Simulation summary

Ti4NbGe3 in I4/mcm was studied in r²SCAN, where its E_f equals -0.7 eV/atom.

Within r²SCAN, the (010) surface of Nb2Pd in Fmmm is found to have a WF of 4.2 eV.

Within r2SCAN+rVV10, PdSrTeO6 in P312 is found to have a volumetric mass density of 5.54 g/cc, an energy above the lowest-energy combination of other phases of -59 meV atom⁻¹ and an E_coh per atom of 4.46 eV/atom.

Within r²SCAN, Co3Tm2Ho2(0001) surface in R-3m is found to have a surface energy of 0.9 J m⁻².

Within ensemble Monte Carlo (on r2SCAN's valleys corrected by HSE06, with an input set by hand), kesterite-type copper magnesium tin selenide (bands: hse06, direction: fastest, kelvin: 300, field: 100, length: 50, height: 0.7) (remark: with an input chosen by hand) is found to have an electron peak velocity v_peak of 1.50 10⁷ cm/s, an applied field needed to bring electrons to 90% of their highest drift velocity of 9.2 kV/cm, a field strength at which the electron drift velocity vd peaks of 13 kV/cm, an electron velocity roll-off from the peak field Ep to 2E_p of 25 %, an electron drift velocity under an applied field of 100 kV/cm of 0.61 10⁷ cm/s and an average electron energy at 100 kV/cm of 0.742 eV.

The (103) surface of suredaite (SnPbS3) was studied in r2SCAN+rVV10, where its surface energy equals 0.4 J m⁻².

LiAlTe2 in I-42d (temperature: 300, mass of: Li, mass: 63.5) was studied in Boltzmann equation in r2SCAN, with Li's mass set to 63.5, where its off-diagonal share of the phonon thermal conductivity at 300 K from r2SCAN Boltzmann transport with one atomic species assigned a different mass equals 2.12 %, its four-phonon contribution to the total scattering rate of heat-carrying phonons at 300 K with one element's mass modified (BTE, r2SCAN) equals 13.5 %, its phonon mean free path at 50% cumulative lattice thermal conductivity at 300 K (BTE, r2SCAN, one element's mass changed) equals 87.4 nm, its κph,a (300 K, r2SCAN BTE, modified mass for one atomic species) equals 3.53 W m-1 K-1, its κL along b at 300 K (r2SCAN, phonon BTE, modified mass for one element) equals 3.53 W m-1 K-1 and its phonon thermal conductivity in the c direction at 300 K from the BTE with r2SCAN force constants and one element assigned a different mass equals 4.16 W m-1 K-1.

Within r²SCAN, HfSb in Cmcm is found to have a ξ0 (clean limit, r2SCAN) of 960 nm, a r2SCAN London penetration depth λL in the clean limit of 103 nm, a λ⟨ω²⟩ (r2SCAN) of 82 meV² and an ω_log of 11.8 meV.

ErInO3 in P63cm was studied in r2SCANh, where its volumetric mass density equals 8.07 g/cc and its energy above the lowest-energy combination of other phases equals 13 meV atom⁻¹.

Pb2Fe13 in P-1 was studied in r²SCAN, where its volumetric mass density equals 9.41 g/cc, its energy above the lowest-energy combination of other phases equals 200 meV atom⁻¹, its E_coh per atom equals 4.22 eV/atom and its DOS(EF) equals 0.59 per eV per atom.

gamma-indium(III) selenide was studied in r²SCAN, where its volume equals 30 A^3/atom. As measured, In2Se3 (P61) has a volume of 28.22 Å³/atom (diffraction).

Within r²SCAN, InMg2AgSe4 in Cm is found to have a volumetric mass density of 4.50 g/cc, an energy above the lowest-energy combination of other phases of 27 meV atom⁻¹ and an E_coh per atom of 3.33 eV/atom.

CdMgSeS in P3m1 was studied in G0W0 from r2SCAN (with r2SCAN's spin-orbit coupling added), where its calculated spin-orbit-corrected G0W0 minimum direct gap equals 2.83 eV and its calculated energy difference between the lowest direct and fundamental quasiparticle gaps (G₀W₀ including spin–orbit coupling) equals 0.00 eV.

Hf4N(310) surface in Pm-3m was studied in r²SCAN, where its surface energy equals 2.2 J m⁻².

The (10-10) surface of Nb3GaC2 in P63/mmc was studied in r²SCAN, where its surface energy equals 2.0 J m⁻².

ThCa6O8 in Fm-3m was studied in HSE06, where its calculated band-gap energy equals 5.1 eV.